| Crystal | Space group | System | experiment | Theory | Remark | Result |
|---|---|---|---|---|---|---|
| orthorhombic EuMnSbF | Pmmn, orthorhombic | under 4.5 GPa | - | SOGGA11-X | - | magnetic moment per atom 0.00 μB/atom |
| tetragonal Hg₂SnGeAs₄ | I4̄, tetragonal | - | - | r2SCAN+D3(BJ)-ATM | - | formation energy -0.02 eV per atom |
| orthorhombic Na₃HF₂ | Immm, orthorhombic | - | - | evGW0@r2SCAN | - | theoretical lowest direct band-gap energy E_dir 9.688 eV |
| orthorhombic In₃GaPAs₃ | Amm2, orthorhombic | - | - | GGA-PBEsol | - | volume 26.1 Å^3/atom |
| cubic Zr₆ZnAg | Pm3̄, cubic | - | - | r²SCAN | - | volume 21.0 Å^3/atom |
| tetragonal MgCdSn₂P₄ | I4̄, tetragonal | - | - | r²SCAN | - | formation energy -0.30 eV per atom |
| hexagonal zirconium(IV) sulfide | P6₃mc, hexagonal | uniaxial strain ε = +3.6% along [0001] | - | PET-OMat-S+D3(BJ) (machine-learned potential) | - | volume 22.8 Å^3/atom |
| PdTeO4 | C2/c | - | - | LDA | doubtful | orientationally averaged effective hole mass (harmonic average) 3.225 m0 |
| β-tin | - | biaxially strained by +1.2% in the (100) plane | unstrained Sn (I41/amd): volume = 27.05 Å³/atom (diffraction) | MS1 | - | volume 27.0 Å^3/atom |
| tetragonal MgAu₂O₄ | I4₁/a, tetragonal | - | - | r²SCAN | - | orientationally averaged effective hole mass (harmonic average) 0.889 m0 |
| Al5P2Sb3 | Imm2 | - | - | r²SCAN | - | theoretical lowest direct band-gap energy E_dir 1.017 eV |
| tetragonal CaSnS₂ | P4/mmm, tetragonal | - | - | vdW-DF3-opt2 | - | isotropic shear modulus μ (Hill approximation) 33.36 GPa; polycrystalline Young's modulus (Hill) 84.38 GPa; ν_VRH 0.265; speed of sound (longitudinal, polycrystalline) 5.148 km s⁻¹; aggregate shear-wave velocity V_S 2.912 km s⁻¹; elastic-constant Debye temperature T_D 336.5 K |
| orthorhombic Au₂In | Cmcm, orthorhombic | - | - | GGA-PBEsol | - | crystallographic density D_x 14.79 g cm⁻³; average nearest-neighbour interatomic distance 2.842 Å; lattice parameter along the a axis 4.918 Å; unit-cell parameter b 8.611 Å; cell parameter along the c axis 5.397 Å; average Au-site bond length (first coordination sphere) 3.047 Å |
| tetragonal ordered TaW₀.₅Mo₁.₅ | P4/mmm, tetragonal | - | - | GGA-PBEsol | - | N(E) within ~0.2 eV of E_F 0.473 states/eV per atom; isotropic shear modulus μ (Hill approximation) 114.5 GPa; polycrystalline Young's modulus (Hill) 300.2 GPa; C11 456.3 GPa; C12 164.6 GPa; C13 170.0 GPa |
| aluminum antimonide | - | biaxially strained by +2% in the (111) plane | - | r²SCAN | - | strain-induced change in total energy 8.869 meV atom⁻¹; mean in-plane stress (negative in compression) 2.328 GPa |
| rhombohedral TaPt | R3̄m, rhombohedral | - | - | PET-OMat-S (machine-learned potential) | without LO-TO splitting | ω_max(Γ) 150 cm^-1 |